Compound & Space group & System & Method & Remark & Result & experimental value \\
\hline
Li2WS4 & I-42m & - & LDA & doubtful: it relaxed to a cell whose proportions differ from the given one's by over 8% & cell volume per atom 21.8 Å3/atom & - \\
La2NiGa10 & I4/mmm & +1% biaxial strain in the (100) plane & r²SCAN & - & cell volume per atom 19.0 Å3/atom & - \\
Rb2AgNbO4 & I-42m & - & vdW-DF2 & - & cell volume per atom 22.2 Å3/atom & - \\
MnCo4Ga3 & Pmmm & under biaxial strain of +2.4% in the (100) plane & r²SCAN & doubtful & calculated VBM–CBM gap 0.00 eV & - \\
Pt8Al & I4/mmm & - & SevenNet-0 (machine-learned potential) & without LO-TO splitting & highest optical phonon frequency at Γ 137 cm-1 & - \\
WV2Ge2Si4 & C2/m & - & GGA-PBEsol & - & cell volume per atom 13.4 Å3/atom & - \\
MoGa & R-3m & - & r2SCAN-L & - & cell volume per atom 15.5 Å3/atom & - \\
Mn2V3Pt2Ni3 & P4/mmm & - & PET-OMat-S (machine-learned potential) & - & bulk modulus B 182 GPa & - \\
inverse spinel magnesium ferrite & Imma & - & HSE & - & calculated smallest valence-to-conduction band gap at the same k-point 2.718 eV; Hill-averaged shear modulus GH 86.14 GPa; Hill-averaged Young's modulus 224.0 GPa; max. atomic spin moment ms 4.111 Bohr magnetons; polycrystalline Poisson's ratio ν (Hill average) 0.300; isotropic aggregate VP 8.147 km/s & MgFe2O4 (alloy, Fd-3m): shear modulus 80.1 GPa (ultrasonics at 300 MPa); MgFe2O4 (spinel, Fd-3m): ordered moment 2.48 μB (for Fe, Fe3+ on octahedral B site, 14 mol% Mg on A sites, neutron diffraction) \\
SrLiBi & P-6m2 & - & HSE & - & calculated VBM–CBM gap 0.62 eV & - \\
La2PbTiO6 & R3 & - & TASK & - & median energy of optical excitations 7.939 eV & - \\
CoNiAl3 & Imm2 & +0.5% biaxial strain in the (100) plane & r²SCAN & - & cell volume per atom 13.0 Å3/atom & - \\
YZnGa & Imm2 & -3% uniaxial strain parallel to [001] & GGA-PBEsol & - & density of states within about 0.2 eV of the Fermi energy 0.624 states/eV per atom; strain energy 7.046 meV atom⁻¹; uniaxial stress (tension positive) -3.650 GPa & - \\
BaScAgSe3 & P21/m & -1.6% biaxial strain in the (001) plane & PET-OMat-S (machine-learned potential) & - & cell volume per atom 26.1 Å3/atom & - \\
TiCoIrPt & P4222 & - & LDA & - & net magnetic moment μ 0.35 μB/atom & - \\
LaCu2Si & Cmcm & - & PET-OMAD-S (machine-learned potential) & - & cell volume per atom 17.7 Å3/atom & - \\